{"formula": "La-Ru-Zn compound La4RuZn", "sg": "Cmmm, no. 65", "xc": "PET-OMat-S (machine-learned potential)", "remark": "without LO-TO splitting", "ω_max(Γ) [1/cm]": 137}
{"formula": "CaO2 (calcium dioxide)", "sg": "Pna2_1, no. 33", "case": "under biaxial strain of -3% in the (001) plane, other dimensions fixed", "xc": "PBEsol", "remark": "without LO-TO splitting", "ω_max(Γ) [1/cm]": 906}
{"formula": "Mo-Al compound MoAl", "sg": "Fd-3m, no. 227", "xc": "r²SCAN", "remark": "without LO-TO splitting", "ω_max(Γ) [1/cm]": 363}
{"formula": "Na2LaO6I", "sg": "R-3", "case": "+1% biaxial strain in the (11-20) plane", "xc": "r²SCAN", "remark": "without LO-TO splitting", "ω_max(Γ) [1/cm]": 745}
{"formula": "calcium indium gallium oxide Ca6InGaO2", "sg": "Fm-3m, no. 225", "case": "at 1 gigapascals", "xc": "MACE-MPA-0 (machine-learned potential)", "remark": "without LO-TO splitting", "ω_max(Γ) [1/cm]": 305}
{"formula": "Ta-Rh-Ni compound TaRh2Ni", "sg": "P4/mmm, no. 123", "xc": "PET-OMat-S (machine-learned potential)", "remark": "without LO-TO splitting", "ω_max(Γ) [1/cm]": 224}
{"formula": "Zn2HgSTe2", "sg": "Imm2, no. 44", "case": "keeping the Cd2HgSTe2 lattice", "xc": "MACE-MPA-0 (machine-learned potential)", "remark": "without LO-TO splitting", "ω_max(Γ) [1/cm]": 194}
{"formula": "Ti-Ir-Co-Al compound TiIrCoAl", "sg": "F-43m, no. 216", "case": "at 16 gigapascals", "xc": "PBEsol", "remark": "without LO-TO splitting", "ω_max(Γ) [1/cm]": 368}
{"formula": "TeSe2", "sg": "C2, no. 5", "case": "uniaxial [010] strain of -3%, laterally clamped", "xc": "r2SCAN+D3(BJ)", "remark": "without LO-TO splitting", "ω_max(Γ) [1/cm]": 200}
{"formula": "calcium magnesium bismuth arsenide CaMg2BiAs", "sg": "P3m1, no. 156", "xc": "r²SCAN", "remark": "without LO-TO splitting", "ω_max(Γ) [1/cm]": 267}
{"formula": "LuSbS4", "sg": "C2/c", "xc": "SevenNet-0 (machine-learned potential)", "remark": "without LO-TO splitting", "ω_max(Γ) [1/cm]": 320}
{"formula": "gold gallium sulfide AuGaS2", "sg": "I-42d, no. 122", "xc": "HSE06", "remark": "without LO-TO splitting", "ω_max(Γ) [1/cm]": 359}
{"formula": "Ti3MoRu2", "sg": "P4/mmm", "xc": "PBEsol", "remark": "without LO-TO splitting", "ω_max(Γ) [1/cm]": 349}
{"formula": "Zr3Sb2O3", "sg": "Cmcm, no. 63", "xc": "SevenNet-l3i5 (machine-learned potential)", "remark": "doubtful: it relaxed to a cell whose proportions differ from the given one's by over 8%; without LO-TO splitting", "ω_max(Γ) [1/cm]": 612}
{"formula": "barium lutetium tungsten oxide Ba2LuWO6", "sg": "C2/m, no. 12", "xc": "HSE06", "remark": "without LO-TO splitting", "ω_max(Γ) [1/cm]": 812}
{"formula": "double perovskite barium zinc tungstate", "case": "(110) plane strained biaxially by +1.2%", "xc": "PET-OMAD-S (machine-learned potential)", "remark": "without LO-TO splitting", "ω_max(Γ) [1/cm]": 790, "experiment": "unstrained Ba2ZnWO6 (Fm-3m): highest zone-centre phonon = 822 cm⁻¹ (powder, Raman)"}
{"formula": "K2Li4AsSb", "sg": "Pmm2, no. 25", "xc": "HISS", "remark": "without LO-TO splitting", "ω_max(Γ) [1/cm]": 442}
{"formula": "CO2 (carbon dioxide)", "sg": "I-4m2, no. 119", "xc": "r2SCAN+D3(BJ)", "remark": "without LO-TO splitting", "ω_max(Γ) [1/cm]": 1256, "experiment": "CO2 (alpha-CO2 (cubic), Pa-3): highest zone-centre phonon = 2344 cm⁻¹ (film, 65 K, infrared transmission spectroscopy)"}
{"formula": "TiTaNb2", "sg": "Fm-3m", "xc": "PBEsol", "remark": "without LO-TO splitting", "ω_max(Γ) [1/cm]": 210}
{"formula": "Cs2InScS4", "sg": "P-3m1", "xc": "LDA", "remark": "without LO-TO splitting", "ω_max(Γ) [1/cm]": 340}
{"formula": "magnesium indium gallium oxide Mg2In3GaO8", "sg": "R-3m, no. 166", "xc": "PBEsol", "remark": "without LO-TO splitting", "ω_max(Γ) [1/cm]": 607}
{"formula": "lanthanum ruthenium iridium phosphide LaRuIrP2", "sg": "I-4m2, no. 119", "xc": "HSE06", "remark": "without LO-TO splitting", "ω_max(Γ) [1/cm]": 433}
{"formula": "Nb4B2SnTe", "sg": "P-6m2, no. 187", "case": "uniaxial [11-20] strain of +1.2%", "xc": "MACE-MPA-0 (machine-learned potential)", "remark": "without LO-TO splitting", "ω_max(Γ) [1/cm]": 473}
{"formula": "YInO3 (yttrium indate)", "sg": "Pnma, no. 62", "xc": "r²SCAN", "remark": "without LO-TO splitting", "ω_max(Γ) [1/cm]": 630, "experiment": "YInO3 (P63cm): highest zone-centre phonon = 611 cm⁻¹ (powder, 295 K, Raman)"}
{"formula": "Ta-Ru-Co compound TaRuCo", "sg": "P6_3/mmc, no. 194", "xc": "r²SCAN", "remark": "without LO-TO splitting", "ω_max(Γ) [1/cm]": 270}
{"formula": "CsInW2O8", "sg": "P-3m1", "xc": "r²SCAN", "remark": "without LO-TO splitting", "ω_max(Γ) [1/cm]": 1018}
{"formula": "InAlSe2Te", "sg": "Cm, no. 8", "case": "(001) plane strained biaxially by +1.6%", "xc": "r2SCAN+D3(BJ)", "remark": "without LO-TO splitting", "ω_max(Γ) [1/cm]": 312}
{"formula": "Sn3Si7", "sg": "I-4m2", "case": "+3% uniaxial strain along [110], other dimensions held", "xc": "r²SCAN", "remark": "without LO-TO splitting", "ω_max(Γ) [1/cm]": 447}
{"formula": "rubidium yttrium scandium sulfide Rb2YScS4", "sg": "P-3m1, no. 164", "xc": "r2SCAN+D3(BJ)", "remark": "without LO-TO splitting", "ω_max(Γ) [1/cm]": 347}
{"formula": "Hf2N2Se", "sg": "P-3m1, no. 164", "xc": "r²SCAN", "remark": "without LO-TO splitting", "ω_max(Γ) [1/cm]": 599}
{"formula": "In4N3P", "sg": "Pm", "xc": "PET-OMat-S (machine-learned potential)", "remark": "without LO-TO splitting", "ω_max(Γ) [1/cm]": 509}
{"formula": "gold copper aluminum selenide AuCuAl2Se4", "sg": "I-4, no. 82", "case": "under +2.25% shear between [100] and [001]", "xc": "SevenNet-0 (machine-learned potential)", "remark": "without LO-TO splitting", "ω_max(Γ) [1/cm]": 334}